Computed values

Task: estimate the HSE result for tetragonal Al1 La1 N2 (space group I-42d).
Answer: calculated band gap 3.2 eV

Task: estimate the r2SCAN+rVV10 result for orthorhombic In1 Nb8 S1 Se6 Ta8 (space group Pmm2).
Answer: calculated band gap 0.0 eV

Task: estimate the HSE result for tetragonal Ga3 V1 (space group I4/mmm).
Answer: calculated band gap 0.0 eV

Q: What does HSE give for monoclinic Ba1 Bi2 O4 (space group C2/m)?
A: The calculated band gap is 3.7 eV.

Q: What does HSEsol give for Sr4TiN4 (space group P-43m)?
A: The calculated band gap is 2.2 eV.

Task: estimate the HSE result for spinel ZnSc$_{2}$Se$_{4}$.
Answer: calculated band gap 1.0 eV
Measurements on ZnSc2Se4 (Fd-3m) find a band gap of 1.35 eV (powder, diffuse reflectance).

Task: estimate the HSE result for tetragonal Ni1 P4 Si3 (space group I-42m).
Answer: calculated band gap 0.9 eV

Q: What does HSE give for BeSnAs2 (space group Pna21)?
A: The calculated band gap is 1.1 eV.

Task: estimate the HSE result for monoclinic ordered Ta$_{0.5}$Nb$_{0.5}$S$_{2}$ (space group Pm).
Answer: calculated band gap 0.6 eV

Task: estimate the r²SCAN result for orthorhombic Bi1 Nb2 O6 (space group Pmc2$_{1}$).
Answer: calculated band gap 0.0 eV

Task: estimate the r²SCAN result for PdCu2Zn5 (space group I4/mmm).
Answer: calculated band gap 0.0 eV

Q: What does HSE give for rhombohedral La6 Mo1 O12 (space group R-3)?
A: The calculated band gap is 3.7 eV.

Task: estimate the HSE result for tetragonal Mo2 Nb1 O6 (space group P4$_{2}$/mnm).
Answer: calculated band gap 0.6 eV

Q: What does r²SCAN give for tetragonal N4 O1 Y5 (space group I4/m)?
A: The calculated band gap is 0.0 eV.

Task: estimate the HSE result for orthorhombic Ca2 Cd1 O3 (space group Fddd).
Answer: calculated band gap 4.0 eV

Task: estimate the HSE result for TiSnO3 (space group R-3).
Answer: calculated band gap 2.6 eV
As measured, it has a band gap of 1.82 eV (powder, diffuse reflectance).

Task: estimate the GW (G₀W₀@r2SCAN) result for cubic ordered Mg$_{0.75}$Hg$_{0.25}$Te (space group P-43m) (start: r²SCAN).
Answer: calculated band gap 2.6 eV

Task: estimate the HSE result for rhombohedral Rh2 S3 Sn3 (space group R-3).
Answer: calculated band gap 1.0 eV

Task: estimate the HSE result for triclinic Ge16 O48 Te1 Ti7 (space group P1).
Answer: calculated band gap 3.6 eV

Q: What does HSE give for monoclinic K1 Li1 O21 Si10 (space group P2/c)?
A: The calculated band gap is 6.6 eV.

Q: What does HSE give for monoclinic Ca15 Eu1 O32 (space group Cm)?
A: The calculated band gap is 2.3 eV.

Q: What does r²SCAN give for Fe3Sn4 (space group C2/m)?
A: The calculated band gap is 0.0 eV.

Q: What does HSE give for rhombohedral B6 Ba2 S12 Sn1 (space group R-3)?
A: The calculated band gap is 2.3 eV.

Q: What does HSE give for orthorhombic B3 Ba1 Na1 O6 (space group C222$_{1}$)?
A: The calculated band gap is 6.4 eV.